Crystal & Symmetry & Case & Theory & Remark & Result & experimental value \\
\hline
ordered GaAs$_{0.25}$Sb$_{0.75}$ & #38 & - & PBE+D3 & doubtful: it includes the strain energy of another functional's geometry & heat of formation -0.2 eV/atom & - \\
GeSi2O6 & C2 & +2% biaxial strain in the (001) plane & GGA-PBE & doubtful & direction-averaged hole mass m$_h$ (harmonic mean) 3.506 m_0 & - \\
Al$_2$In$_3$Sc$_2$N$_7$ & #160 & ε_[0001] = +1%, uniaxial & GGA-PBEsol & - & CBM effective mass 0.50 m_0 & - \\
MoW$_2$TaSe$_8$ & #187 & - & PBE+D3(BJ) & - & heat of formation -0.6 eV/atom & - \\
Mg$_2$Ge$_3$O$_8$ & #186 & - & SevenNet-l3i5 (machine-learned potential) & - & bulk modulus B$_0$ 146 GPa & - \\
titanium monosilicide (TiSi) & #65 & ε_[001] = -2%, uniaxial & GGA-PBEsol & - & V/N 14 Å^3/atom & - \\
Mo$_3$Ti$_3$SiGe$_2$ & #189 & - & revPBE & - & V/N 16 Å^3/atom & - \\
GeSc$_2$Se$_2$Te$_2$ & #160 & - & PET-MAD-S 1.6 (machine-learned potential) & - & heat of formation -0.5 eV/atom & - \\
Ti2MoNi & P4/mmm & - & MACE-MPA-0 (machine-learned potential) & - & heat of formation -0.3 eV/atom & - \\
ordered Hf$_{0.5}$Ti$_{0.5}$O$_2$ & #119 & -0.8% (001) biaxial strain & GGA-PBEsol & - & V/N 13 Å^3/atom & - \\
CrTiCN & P4/mmm & -2% uniaxial strain along [100] & r²SCAN & not the ground state & DOS near E$_F$ (about ±0.2 eV) 0.227 states/eV per atom; average electron speed at the Fermi level 3.755 10⁵ m/s; near-E$_F$ spin polarization 50.95 %; maximum local spin moment 2.265 μB & - \\
NiCoO$_3$ & #148 & -4.5% (0001) biaxial strain & LDA & - & net magnetic moment μ 0.2 μB/atom & - \\
laffittite (HgAgAsS$_3$) & - & +0.8% (010) biaxial strain & HSE06@PBE & - & theoretical band gap 2.1 eV & unstrained HgAgAsS3 (Cc): band gap 1.9 eV (powder) \\
ordered SrZr$_{0.5}$Ti$_{0.5}$O$_3$ & #225 & ε_[001] = -3%, uniaxial & MACE-MPA-0 (machine-learned potential) & - & elastic strain energy 11.09 meV atom⁻¹; uniaxial stress σ (positive in tension) -9.194 GPa & - \\
matlockite-type yttrium oxychloride & - & -1.5% (001) biaxial strain & GGA-PBEsol & - & CBM effective mass 0.52 m_0 & - \\
ReVS4 & P-3m1, #164 & - & PBE+D3(BJ) & - & heat of formation -0.7 eV/atom & - \\
W$_3$TaS$_8$ & #25 & - & GFN1-xTB (tight binding) & - & V/N 17 Å^3/atom & - \\
ordered Sn$_{0.75}$Ge$_{0.25}$O$_2$ & #65 & - & GLLB-SC & - & theoretical direct gap E$_g$,dir 2.451 eV & - \\
Sn$_3$SeTe$_2$ & #164 & - & GGA-PBEsol & - & lowest Γ-point phonon frequency excluding acoustic modes (imaginary reported as negative) 27.49 cm-1 & - \\
SnSSe & Cm & - & LDA & - & CBM effective mass 0.35 m_0 & - \\
lithium bismuthate (LiBiO$_3$) & #161 & at p = 12 GPa & PBE0@PBE & - & theoretical direct gap E$_g$,dir 2.985 eV & LiBiO3 (Pccn) at ambient pressure: optical gap 1.8 eV (diffuse reflectance) \\
BiBaLiTeO$_6$ & #216 & - & HSE03 & - & theoretical band gap 2.6 eV & - \\
B2 ruthenium aluminide & #221 & ε_[110] = -2.4%, uniaxial & GGA-PBE & - & crystallographic density D$_x$ 7.931 g/cm³; mean nearest-neighbor separation 2.569 angstrom; shortest bond length from Ru to its first coordination sphere 2.569 angstrom; longest Ru bond length in the first coordination shell 2.616 angstrom; average Poisson strain 0.678 % & unstrained RuAl (CsCl type (B2), Pm-3m): density 7.87 g/cm³ (theoretical density) \\
ordered HgSe$_{0.25}$Te$_{0.75}$ & #115 & - & GGA-PBEsol & - & G$_{Hill}$ 13.60 GPa; E$_{VRH}$ 36.98 GPa; C$_{11}$ 67.54 GPa; C$_{12}$ 26.60 GPa; C$_{13}$ 38.59 GPa; C$_{33}$ 52.53 GPa & - \\
ordered Sn$_{0.75}$Ge$_{0.25}$S$_2$ & - & ultrathin sheet, uniaxially strained by +2% along a shortest lattice vector & HSE & - & electron affinity 5.3 eV & - \\
In$_2$BAlN$_4$ & #82 & +1% (001) biaxial strain & PBE+D4 & - & V/N 11 Å^3/atom & - \\
dyscrasite (Ag$_3$Sb) & #25 & -1% (100) biaxial strain & GGA-PBE & - & DOS near E$_F$ (about ±0.2 eV) 0.297 states/eV per atom; average electron speed at the Fermi level 8.897 10⁵ m/s; elastic strain energy 1.340 meV atom⁻¹; average in-plane stress (tensile positive) -0.917 GPa & - \\
RuCo3Si8 & C2/m & - & rSCAN & doubtful: it includes the strain energy of another functional's geometry & heat of formation -0.4 eV/atom & - \\
copper diphosphide (CuP$_2$) & #14 & +1% (010) biaxial strain, out-of-plane dimension fixed & GGA-PBE & doubtful & average in-plane stress (tensile positive) 2.003 GPa & - \\
LuYO$_3$ & #155 & -1% (11-20) biaxial strain & GGA-PBE & doubtful & direction-averaged hole mass m$_h$ (harmonic mean) 1.963 m_0 & - \\
Ge$_2$InSbTe$_5$ & #8 & constrained to the Ge$_2$BiSbTe$_5$ lattice & HSE & - & theoretical direct gap E$_g$,dir 0.675 eV & - \\
villiaumite (sodium fluoride) & - & - & PBE+D3(BJ) & without LO-TO splitting & maximum zone-center phonon frequency (no LO-TO splitting) 253 cm-1 & highest zone-centre phonon 250.5 cm⁻¹ \\